As measured, AgGaSe2 (I-42d) has a C33 of 70.7 GPa (inelastic neutron scattering), a C44 of 21.2 GPa (inelastic neutron scattering) and a C66 of 24.7 GPa (inelastic neutron scattering). Calculations on chalcopyrite AgGaSe2 with DFT-HSE06 yield an elastic constant C33 of 66.4 GPa, an elastic constant C44 of 25.1 GPa and an elastic constant C66 of 28.1 GPa.